Crystal, Space group, Case, Theory, Remark, Computed band gap Eg [eV], experiment
Ho5Pt2Te2, Cmcm, -, HSE06, 4f levels left out, 0.00, -
VBi₇Lu₈O₃₂, C2, -, r²SCANh, -, 2.09, -
Ti₇MoO₄₀S₈, P1, -, HSE06, -, 1.56, -
TiHf₂O₆, Pbcn, -, DD-RSH-CAM with spin-orbit coupling, -, 6.33, -
AlY, Cmcm, non-spin-polarized, r²SCAN, -, 0.00, -
aragonite CaCO₃, -, -, r²SCAN, -, 4.90, -
TiSi₂₉N₄₀, Pm, start: r²SCAN, GW (G0W0 from r²SCAN), -, 4.90, -
In₄SbAs₃, P-43m, -, r²SCAN+rVV10, -, 0.00, -
Bi₂Se, P-3m1, -, rev-vdW-DF2, -, 0.00, -
YSb₂₄As₇S₄₈, Cm, -, HSE06, -, 1.52, -
Al₄Ga₁₂AsP₁₅, R3m, -, r²SCANh, -, 2.31, -
Ga₁₆ReZr₃₁, Fmm2, -, r²SCAN, -, 0.00, -
Cd2ZnSe2S, Imm2, -, HSE06, -, 1.76, -
PrCsS₂, R-3m, -, HSE06, 4f levels left out, 3.04, -
perfluoropentacene (C₂₂F₁₄), P2₁/c, -, r²SCAN+rVV10, -, 0.37, "C22F14 (P21/c): band gap = 2.5 eV (film, 10 nm)"
WZr₅Ba₂₄O₃₆, P-3, -, HSE06, -, 1.38, -
LiInC₂O₆, R-3, -, HSE06, -, 5.41, -
Sc₅BSe₄, I4/m, -, HSE06, -, 0.00, -
SnDy₂Se, I4₁/amd, -, r²SCAN, 4f levels left out, 0.00, -
ZrCe₂O₆, P-3m1, -, HSE06, -, 3.39, -
WBi₆O₁₂, R-3, -, HSE06 with spin-orbit coupling, -, 2.83, -
Ag2PdF4, I4/mmm, -, HSE06, -, 3.29, -
TaZn₂N₃, Cmc2₁, start: r²SCAN, GW (G0W0 from r²SCAN), -, 3.64, "TaZn2N3 (alloy, P63mc): band gap = 2.4 eV (film, UV-Vis absorption)"
Be2Ge2As3P, C2, start: r²SCAN, GW (G0W0 from r²SCAN), -, 1.53, -